WC predicts that Ba2AgIn2O6 in C2/m has a volume per atom of 19.8 Å3/atom.

r2SCAN+D3(BJ) predicts that GaBiS in C2/m (biaxially strained by -0.5% in the (100) plane) has a volume per atom of 26.8 Å3/atom.

DFT (PBEsol) gives Zr2Ti3Ge4 in P21/c (biaxially strained by +0.8% in the (001) plane) a volume per atom of 16.9 Å3/atom.

EAM (force field) gives Fe2Co2Pd3 in R3m (+1.6% biaxial strain in the (0001) plane) a volume per atom of 13.3 Å3/atom.

MACE-MPA-0 (machine-learned potential) gives PdPt2NiGe2 in P3m1 a volume per atom of 15.3 Å3/atom.

r2SCAN meta-GGA gives ZrNb3Si2 in Fmm2 (biaxially strained by +1% in the (010) plane) a volume per atom of 17.2 Å3/atom.

PET-OMAD-S (machine-learned potential) predicts that ScRhPtSn in I-4m2 (biaxially strained by +1.5% in the (110) plane) has a volume per atom of 16.9 Å3/atom.

DFT (PBEsol) predicts that Hf2V2SiGe in Cmcm has a volume per atom of 15.8 Å3/atom.

PET-MAD-S 1.6 (machine-learned potential) gives Sr4As2ClBr in P-1 (P = 3 GPa) a volume per atom of 29.2 Å3/atom.

DFT (PBEsol) gives Pd3Fe7 in C2/m (non-spin-polarized) a volume per atom of 11.3 Å3/atom.

PBEsol+D3(BJ) gives InGaAl5Sb7 in R3m a volume per atom of 29.0 Å3/atom.

Measurements on C6Al2Cl10N2S4 (P-1) find a volume of 22.63 Å³/atom (293 K, diffraction). PET-MAD-S 1.6+D3(BJ) (machine-learned potential) predicts that C6Al2Cl10N2S4 in P-1 has a volume per atom of 21.8 Å3/atom.

DFT-LDA predicts that NaFeH3 in P63/mmc (parallel spins) has a volume per atom of 9.3 Å3/atom.

MACE-MPA-0+D3(BJ) (machine-learned potential) predicts that Ba2Ag2O2Se in Immm has a volume per atom of 21.6 Å3/atom.

In experiments on C6H14F2N2O10Sn2 (P-1) at ambient pressure, the volume is 9.83 Å³/atom (diffraction). r2SCAN+rVV10 predicts that C6H14F2N2O10Sn2 in P-1 (P = 3 GPa) has a volume per atom of 8.5 Å3/atom.

PET-OMat-S (machine-learned potential) predicts that In5BNAs5 in Cm has a volume per atom of 24.4 Å3/atom.